2H-AlN by LDA => volume per atom 10.2 Å^3/atom [experiment: volume 10.43 Å³/atom (diffraction)]
ZrGe (Fm-3m, no. 225) by PBEsol => average DOS within approximately ±0.2 eV of the Fermi level 0.251 states/eV per atom, mean Fermi velocity ⟨v$_{F}$⟩ 4.675 10⁵ m/s, Hill shear modulus 49.90 GPa, E$_{VRH}$ 131.5 GPa, C11 290.4 GPa, C12 34.88 GPa
HfSTe, isolated sheet, in-plane ε$_{xx}$ = ε$_{yy}$ = +0.75% by WC => calculated min. direct gap 0.719 eV
In$_{2}$CuGeO$_{6}$ (P-6m2, no. 187), (11-20)-plane biaxial strain: +1.5% by LDA => volume per atom 11.5 Å^3/atom